Computed values

Compound, Space group, System, Theory, Remark, Volume per atom [Å3/atom], lab value
Zr2TiSSe5, "Cm, No. 8", -, PBE+D3(BJ), -, 23, -
Sc2InGaSe6, "R3, No. 146", -, DFT (PBEsol), -, 24, -
Ca6BiSiN2, "Fm-3m, No. 225", -, r2SCAN meta-GGA, -, 23, -
MoC, P63/mmc, -, DFT (PBEsol), -, 10, -
L12 Pt3Ni, Pm-3m, -, DFT-LDA, not the ground state, 14, -
Ga2BSbAs2, "P3m1, No. 156", -, DFT (PBEsol), -, 21, -
Al2GaP2As, "P3m1, No. 156", -3% (10-10) biaxial strain, GFN1-xTB (tight binding), -, 21, -
lead silicofluoride (PbSiF6), "R-3, No. 148", -1% (10-10) biaxial strain, DFT-LDA, -, 12, -
RuIrGeSi, "P4mm, No. 99", -1% (001) biaxial strain, DFT (PBE), -, 14, -
lutetium orthotantalate (LuTaO4), "P-4m2, No. 115", at 3 GPa, DFT (PBE), -, 11, LuTaO4 (P2/c) at ambient pressure: volume = 11.92 Å³/atom (diffraction)
Ni3Ag2Cu3Al4, "P3m1, No. 156", -, MACE-MPA-0 (machine-learned potential), -, 13, -
B5P2As2Sb, "I-4m2, No. 119", -, DFT (PBE), -, 14, -
InGaAsSb, "Pmm2, No. 25", -, DFT (PBEsol), -, 28, -
Ge2ScInS5, P3m1, -, r2SCAN+rVV10, -, 22, -
SnCd3Se2Te2, "C2/m, No. 12", -, DFT (PBEsol), -, 25, -
NbMo2CrN4, "P2/m, No. 10", -, PET-OMat-S (machine-learned potential), -, 10, -